First-principles data

compound & symmetry & case & method & remark & result & experiment \\
\hline
CdHg$_4$Te$_5$ & P3m1 & - & r²SCAN+rVV10 & - & energy of formation -0.22 eV/atom & - \\
BaMg2Se3 & Immm & at 300 K & r²SCAN+rVV10 & - & frequency below which heat is carried in 100 nm grains (50%) 77 cm-1; frequency below which heat is carried in 100 nm grains (90%) 201 cm-1 & - \\
BeZn$_3$S$_4$ & I$\bar{4}$2m & - & r²SCAN & - & strongest Raman line 309 cm-1; strongest Raman line percent of area 23; strongest Raman line efficiency 56 ×10⁻⁹ per cm per sr; total Raman efficiency 250 ×10⁻⁹ per cm per sr; mean electronic permittivity 5.33 & - \\
AuSn & Pnma & - & r²SCAN & - & rms displacement at 298 K (Au, a) 0.112 Å; rms displacement at 298 K (Au, b) 0.139 Å; rms displacement at 298 K (Au, c) 0.106 Å; rms displacement at 298 K (Sn, a) 0.130 Å; rms displacement at 298 K (Sn, b) 0.130 Å; rms displacement at 298 K (Sn, c) 0.103 Å & - \\
Al$_3$Pt$_2$ & P$\bar{3}$m1 & - & r²SCAN & - & phonon energy below which half of the resistivity at 77 K lies 13 meV & - \\
AgLaOSe & P4/nmm & at 300 K & r²SCAN & - & lattice thermal conductivity 1.8 W/(m K); isotopically pure lattice thermal conductivity 1.8 W/(m K); lattice thermal conductivity in 100 nm grains 1.6 W/(m K); lattice thermal diffusivity 0.93 mm²/s; isochoric heat capacity 1.91 MJ/(m³ K); heat capacity weighted anharmonic linewidth percent of frequency 7.2 & - \\
Nb$_2$SrO$_6$ & C2/m & at 300 K & r²SCAN & - & lattice thermal conductivity 6.1 W/(m K); isotopically pure lattice thermal conductivity 6.1 W/(m K); lattice thermal conductivity in 100 nm grains 4.2 W/(m K); lattice thermal diffusivity 2.8 mm²/s; isochoric heat capacity 2.15 MJ/(m³ K); heat capacity weighted anharmonic linewidth percent of frequency 2.2 & - \\
AuBaF$_6$ & C2/m & - & r²SCAN & has imaginary modes; without LO-TO splitting & top optical phonon 606 cm-1 & - \\
V$_2$Mg$_3$O$_8$ & R$\bar{3}$m & - & r²SCAN & - & mean on site force constant (Mg) 157 N/m; mean on site force constant (V) 781 N/m; mean on site force constant (O) 253 N/m & - \\
Al$_2$InAs$_3$ & Cc & - & r²SCAN+rVV10 and r²SCAN & signs depend on the cell's orientation & piezoelectric stress coefficient (e31) 0.01 C/m²; piezoelectric stress coefficient (e32) 0.03 C/m²; piezoelectric stress coefficient (e33) -0.04 C/m²; piezoelectric stress coefficient (e35) 0.00 C/m² & - \\
HfS3 & Cmcm & - & r²SCAN + spin-orbit coupling & The undoped crystal's own electrons and holes change the coefficient by 10 μV/K or more up to 10¹⁸ per cm³ at 900 K, and the second set's often at heavier doping and lower temperature too. Those values hang on the gap, and on giving electrons and holes the same relaxation time. r2SCAN usually makes a gap too narrow. HSE06 gives these bands a gap of 1.79 eV & undoped carriers of each sign (600 K) 5.9e+14 per cm³; undoped carriers of each sign (900 K) 7.2e+16 per cm³ & - \\
HfIn$_2$O$_5$ & Pnma & - & r²SCAN & - & highest phonon frequency 921 cm-1; mean phonon frequency 323 cm-1; Debye temperature of the mean phonon frequency 620 K; widest phonon gap 36 cm-1; zero point energy 60.1 meV/atom; isochoric specific heat at 298 K 0.325 J/(g K) & - \\
ZnO & F-43m & - & r²SCAN & - & vibrational free energy (50 K) 59 meV/atom; vibrational free energy (100 K) 57 meV/atom; vibrational free energy (200 K) 46 meV/atom; vibrational free energy (298 K) 27 meV/atom; vibrational free energy (600 K) -68 meV/atom; vibrational free energy (1000 K) -251 meV/atom & - \\
RbCr3S3 & P63/m & at 300 K & r²SCAN & - & lattice thermal conductivity 3.1 W/(m K); isotopically pure lattice thermal conductivity 3.2 W/(m K); lattice thermal conductivity in 100 nm grains 2.6 W/(m K); lattice thermal diffusivity 1.8 mm²/s; isochoric heat capacity 1.72 MJ/(m³ K); heat capacity weighted anharmonic linewidth percent of frequency 1.3 & - \\
KBS$_2$O$_8$ & P4/ncc & at 600 K & r²SCAN & - & median speed (heat carriers along the best direction) 2.7 km/s; median lifetime (heat carriers along the best direction) 1.1 ps & - \\
Ni2SiO4 & Pnma & - & r²SCAN+U & without LO-TO splitting & top optical phonon 963 cm-1 & Ni2SiO4 (spinel, Fd-3m): highest zone-centre phonon = 849 cm⁻¹ (Raman) \\